When Al3 As1 Sb2 (space group I-4m2, no. 119) is calculated with HSEsol, the calculated largest spacing between adjacent energy levels near the Fermi level is 1.573 eV and the calculated occupied-unoccupied gap is 1.573 eV.
We ran DFT (r2SCAN) on In2GaN3 (space group Cc) and found that its calculated largest spacing between adjacent energy levels near the Fermi level is 0.614 eV and its calculated occupied-unoccupied gap is 0.614 eV.
When a Si_Mo center in molybdenum trioxide-II (space group P2₁/m, no. 11) (1/8 substitution) is calculated with optB86b-vdW (remark: doubtful), the calculated largest spacing between adjacent energy levels near the Fermi level is 0.868 eV. In experiments on undoped MoO3 (α), the band gap is 3.0 eV (approximate, reported values vary from 2.7 to 3.2 eV).
When HfSnS2Se2 (space group P3m1) is calculated with HSE06+D3(BJ), the calculated largest spacing between adjacent energy levels near the Fermi level is 1.232 eV and the calculated occupied-unoccupied gap is 1.232 eV.
When a neutral V_Pb center (site 2 of 5) in ordered PbSe₀.₂₅Te₀.₇₅ (space group C2/m, no. 12) (48-atom simulation cell) is calculated with BEEF-vdW, the calculated largest spacing between adjacent energy levels near the Fermi level is 0.743 eV and the calculated occupied-unoccupied gap is 0.000 eV.
We ran hybrid DFT (HSE06) on a Nb_W center in F8 O1 W2 (space group C2/m, no. 12) (1/6 substitution) and found that its calculated largest spacing between adjacent energy levels near the Fermi level is 4.995 eV and its calculated occupied-unoccupied gap is 0.000 eV.
We ran DFT (r2SCAN) on a Ge_Cd center in zinc-blende cadmium telluride (1/16 substitution) and found that its calculated largest spacing between adjacent energy levels near the Fermi level is 0.933 eV and its calculated occupied-unoccupied gap is 0.933 eV. Measurements on undoped CdTe (F-43m) find a band gap of 1.51 eV (single crystal, 300 K, optical absorption).
When an I_Te center in H2 Sr2 Te1 (space group I4/mmm, no. 139) (1/9 substitution) is calculated with hybrid DFT (HSE06), the calculated largest spacing between adjacent energy levels near the Fermi level is 2.279 eV and the calculated occupied-unoccupied gap is 0.000 eV.
When Ag1 F6 Na2 Tl1 (space group R3, no. 146) is calculated with hybrid DFT (HSE06) (remark: doubtful), the calculated largest spacing between adjacent energy levels near the Fermi level is 3.054 eV.
We ran DFT (PBEsol) on a Sr_Ca center in perovskite calcium titanate (space group Pnma, no. 62) (1/8 substitution) and found that its calculated largest spacing between adjacent energy levels near the Fermi level is 2.414 eV and its calculated occupied-unoccupied gap is 2.414 eV. Experiment gives undoped CaTiO3 (Pnma) a band gap of 3.6 eV (approximate).
When Hg substituting for Cd in wurtzite CdSe (space group P63mc) (1 in 18) is calculated with hybrid DFT (HSE06), the calculated largest spacing between adjacent energy levels near the Fermi level is 1.425 eV and the calculated occupied-unoccupied gap is 1.425 eV. As measured, undoped CdSe (P63mc) has a band gap of 1.74 eV (300 K).
When a neutral Iᵢ center in I3 Li2 Tl1 (space group P-4m2, no. 115) (48-atom simulation cell) is calculated with hybrid DFT (HSE06), the calculated largest spacing between adjacent energy levels near the Fermi level is 1.607 eV, the calculated occupied-unoccupied gap is 0.871 eV, the M_tot per cell is 1 μ_B and the maximum local spin moment is 0.290 μ_B.